Within HSE06 fit to orders, Monte Carlo, Na2Ni3O5 (space group P-1) (remark: classical, and 168 K with the quantum factor) is found to have a Néel temperature T_N from a fit to HSE06 energies of magnetic orderings of 77 K.
Experimentally, BiFeO3 (R3c) has a Néel temperature of 370 °C (G-type). Within HSE06 fit to orders, Monte Carlo, β-bismuth ferrite is found to have a Néel temperature T_N from a fit to HSE06 energies of magnetic orderings of 458 K.
Measurements on FeTi2O5 (Cmcm) find a Néel temperature of 41.8 K (with Fe and Ti partly mixed on their sites, by muon-spin rotation, on single crystals). iron dititanate (FeTi₂O₅) (space group Cmcm, No. 63) (transition: Néel) was studied in HSE06 fit to orders, Monte Carlo, where its Néel temperature T_N from a fit to HSE06 energies of magnetic orderings equals 17 K.
AgFe₂InTe₄ (space group I-42m, No. 121) was studied in HSE06 fit to orders, Monte Carlo (remark: classical, and 278 K with the quantum factor), where its Néel temperature T_N from a fit to HSE06 energies of magnetic orderings equals 186 K.